We ran r2SCAN on Ni8BP2 (space group C2/m) and found that its elastic constant (C11) is 291 GPa, its elastic constant (C12) is 174 GPa, its elastic constant (C13) is 174 GPa, its elastic constant (C22) is 344 GPa, its elastic constant (C23) is 220 GPa and its elastic constant (C33) is 266 GPa. When Ca(SH)I (space group P63mc) is calculated with r²SCAN+rVV10, the quadrupole coupling size (H) is 0.152 MHz, the highest NQR line (H) is 0.114 MHz, the field gradient Vzz (S) is 15.9 ×10²¹ V/m², the field gradient's asymmetry (S) is 0.00, the quadrupole coupling size (S) is 26.6 MHz and the highest NQR line (S) is 13.3 MHz. We ran r2SCAN on BaCo4As12 (space group Im-3) and found that its magnetisation is 0.079 T and its spin polarisation at Fermi level is 100 %. We ran r2SCAN on AgAu6Zn6 (space group P6/mmm) and found that its mean Bader charge (Ag) is 0.31 e, its mean Bader charge (Au) is -0.51 e and its mean Bader charge (Zn) is 0.46 e. When Sr2YAsO6 (space group Fm-3m) is calculated with r2SCAN, the elastic constant (C11) is 312 GPa, the elastic constant (C12) is 82.6 GPa and the elastic constant (C44) is 69.0 GPa. We ran r2SCAN on Mg4NiCu (space group P6222) and found that its width of hyperbolic range is 0.00 eV and its mean interband ε2 from 800 to 2500 nm is 54. When ScMg4Rh5 (space group P4/mmm) is calculated with r2SCAN, the states at the Fermi level per eV per atom of its element (Sc 3d) is 0.29 and the states at the Fermi level per eV per atom of its element (Rh 4d) is 0.50. When Na2Cu4S3 (space group C2/m) is calculated with r2SCAN, the volume is 16.3 Å³/atom. Experiment gives Na2Cu4S3 (C2/m) a volume of 16.50 Å³/atom (diffraction). When Pd2AsTe (space group P-6m2) is calculated with r2SCAN, the calculated band gap with spin-orbit coupling is 0.00 eV. We ran r2SCAN on Mn2RhIr (space group I4/mmm) and found that its plasma frequency is 4.78 eV, its rms Fermi velocity is 4.32 ×10⁵ m/s, its resistivity times mean free path is 9.80 ×10⁻¹⁶ Ω m², its lowest plasma frequency is 3.76 eV, its highest plasma frequency is 5.22 eV and its resistivity times mean free path along best axis is 8.36 ×10⁻¹⁶ Ω m². We ran r2SCAN on PdCr3S6 (space group R-3) and found that its field gradient Vzz (S) is 7.89 ×10²¹ V/m², its field gradient's asymmetry (S) is 0.20, its quadrupole coupling size (S) is 13.2 MHz and its highest NQR line (S) is 6.66 MHz. When C10H12CuN2O8S2 (space group P21/c) is calculated with r²SCAN+rVV10, the electron mass (at 2° from c) is 9.6 m_e. When MnFeAlSi (space group Pmmm) is calculated with r2SCAN, the mean interband ε2 from 800 to 2500 nm is 31. When CaMgHgCl6 (space group P-31c) is calculated with r²SCAN+rVV10, the nearest neighbours (Mg–Cl) is 2.50 Å, the nearest neighbours (Hg–Cl) is 2.67 Å and the nearest neighbours (Ca–Cl) is 2.74 Å. When TmRuB2 (space group Pnma) is calculated with r2SCAN, the mean Bader charge (Tm) is 1.61 e, the mean Bader charge (Ru) is -0.40 e and the mean Bader charge (B) is -0.60 e. When BaCaTe2 (space group I41/amd) is calculated with r2SCAN, the r2SCAN gap without the coupling is 1.97 eV.